First-principles data

Task: estimate the PBEsol result for the orthorhombic Li₂SbNbO₆ (010) surface (Amm2) (13.3 Å film).
Answer: ionization energy 7.7 eV

Task: estimate the PBE+D4 result for a 2D form of 4H-gallium selenide (2 layers).
Answer: cleavage energy 0.3 J/m²

Q: What does r2SCAN give for a neutral aluminum-on-titanium antisite defect (Al_{Ti}) in orthorhombic AlCu₆Ti (Pmm2) (32-atom cell)?
A: The density of states within about 0.4 eV of the Fermi level is 0.394 states/eV per atom.

Q: What does PBE give for SrPtAs (P63/mmc)?
A: The density of states within about 0.4 eV of the Fermi level is 0.548 states/eV per atom.

Q: What does LDA give for the (10-10) surface of wurtzite GaAs (P63mc) (10.3 Å film)?
A: The electron affinity is 4.1 eV.
Experiment gives GaAs (F-43m) an electron affinity of 4.07 eV (300 K).

Task: estimate the LDA result for a (101̄0)-cut slab of Mo₃TaN₄ (about 7 Å thick, with C for the outermost N).
Answer: work function 5.0 eV

Task: estimate the r2SCAN result for a neutral interstitial carbon atom (Cᵢ) in tetragonal NiCo₃Si₈ (I4/mmm) (24-atom cell, from the pure elements) (remark: doubtful: it includes the strain energy of another functional's geometry).
Answer: formation energy 3.5 eV

Task: estimate the HSE06@PBE result for beta-GaS (P63/mmc).
Answer: theoretical smallest direct gap 2.557 eV
Experiment gives it a smallest direct gap of 3.05 eV (hexagonal).

Task: estimate the EAM (force field) result for the orthorhombic Mo₅Ta (010) surface (Cmmm) (13.5 Å film).
Answer: surface energy 2.1 J/m²

Q: What does r²SCAN+D3(BJ) give for a chlorine dopant on a sulfur site (Cl_{S}) in a sheet of silicon disulfide (1 in 24)?
A: The theoretical widest gap near the Fermi level is 1.895 eV and the theoretical gap between filled and empty levels is 0.000 eV.

Task: estimate the PET-OMat-S (machine-learned potential) result for the trigonal GaIn₂PAs₂ (112̄0) surface (P3m1) (6.3 Å film).
Answer: surface energy 0.5 J/m²

Q: What does HSE06@PBE give for a sheet of Ga2TeSe (remark: doubtful)?
A: The electron affinity is 4.1 eV.

Task: estimate the PBEsol result for monoclinic Ni₂GeSi (P2₁).
Answer: shortest distance between two atoms 2.332 Å

Task: estimate the PBE result for a neutral germanium vacancy (V_{Ge}) (site 1 of 2) in tetragonal ZrHfGe₂O₈ (I4̄) (24-atom cell).
Answer: theoretical widest gap near the Fermi level 3.203 eV and theoretical gap between filled and empty levels 0.406 eV

Task: estimate the r2SCAN result for the monoclinic Ni₂Pd₂PtFe (100) surface (C2) (6.5 Å film).
Answer: magnetic moment 1.0 μB per atom

Task: estimate the PBEsol result for a neutral interstitial copper atom (Cuᵢ) in trigonal GaInNAs (P3m1) (32-atom cell, from the pure elements) (remark: doubtful).
Answer: formation energy 1.1 eV

Task: estimate the PET-OMat-S (machine-learned potential) result for HfWO4 (P21/c).
Answer: shear modulus (Hill average) 86.15 GPa, Young's modulus (Hill average) 227.7 GPa, Poisson's ratio (Hill average) 0.322, longitudinal speed of sound in a polycrystal 5.914 km/s, transverse speed of sound in a polycrystal 3.033 km/s and elastic Debye temperature 434.7 K

Task: estimate the optB88-vdW result for the hexagonal TaZrLi (101̄0) surface (P6₃/mmc) (16.5 Å film).
Answer: work function 3.0 eV

Q: What does PBEsol+D3 give for a neutral phosphorus vacancy (V_{P}) in cristobalite-type boron phosphate (I4̄) (30-atom cell)?
A: The net spin moment of the cell is 1 μB and the largest spin moment on one atom is 0.222 μB.

Task: estimate the PBEsol result for tetragonal VZrC₂ (P4/mmm).
Answer: formation energy -0.5 eV per atom

Task: estimate the PBEsol result for GeSi3C4 (P3m1).
Answer: lattice constant a 3.123 Å and lattice constant c 10.22 Å

Task: estimate the PBE result for the D023 zirconium trialuminide (100) surface (I4/mmm) (4.0 Å film).
Answer: surface energy 1.7 J/m²

Task: estimate the PET-OMat-S (machine-learned potential) result for a neutral scandium-on-yttrium antisite defect (Sc_{Y}) (site 2 of 2) in triclinic AlScYN₃ (P1) (24-atom cell, from the pure elements).
Answer: formation energy -0.7 eV

Task: estimate the LDA result for monoclinic Li₂SiGeO₅ (Cc).
Answer: mean distance from Si to its 4 nearest neighbours 1.631 Å and mean distance from Ge to its 4 nearest neighbours 1.744 Å

Task: estimate the PET-MAD-S 1.6 (machine-learned potential) result for a neutral silicon vacancy (V_{Si}) (next to 4 Ge) in triclinic Ge₂Si (P1̄) (24-atom cell, Ge-rich).
Answer: formation energy 2.7 eV

Task: estimate the LAK result for a neutral oxygen vacancy (V_{O}) (site 3 of 4) in monoclinic NbTaO₅ (C2/m) (28-atom cell, from the pure elements) (remark: doubtful: it includes the strain energy of another functional's geometry).
Answer: formation energy 5.0 eV

Task: estimate the LDA result for tetragonal Ni₂PtCoMo₄ (P4/mmm).
Answer: magnetic moment 0.0 μB per atom

Q: What does PET-MAD-S 1.6+D3(BJ) (machine-learned potential) give for monoclinic BiSbTe₃ (P2/m) (remark: without LO-TO splitting)?
A: The highest zone-center phonon is 168 cm⁻¹.
Experiment gives BiSbTe3 (alloy, R-3m) a highest zone-centre phonon of 155.5 cm⁻¹ (Raman).

Task: estimate the PBE result for cubic Sc₄C₃N (Pm3̄m).
Answer: density of states within about 0.4 eV of the Fermi level 0.577 states/eV per atom

Task: estimate the r²SCAN+rVV10 result for the orthorhombic Ir₂MoZrSi₂ (010) surface (Pmc2₁) (14.5 Å film).
Answer: density of states within about 0.2 eV of the Fermi level 0.605 states/eV per atom

Q: What does PET-OMat-S (machine-learned potential) give for the trigonal Bi₂Mg₂Eu (0001) surface (P3̄m1) (7.6 Å film)?
A: The surface energy is 0.4 J/m².

Q: What does WC give for the rhombohedral Pb₂TeS (112̄0) surface (R3̄m) (8.9 Å film) (remark: doubtful: it includes the strain energy of another functional's geometry)?
A: The surface energy is 0.3 J/m².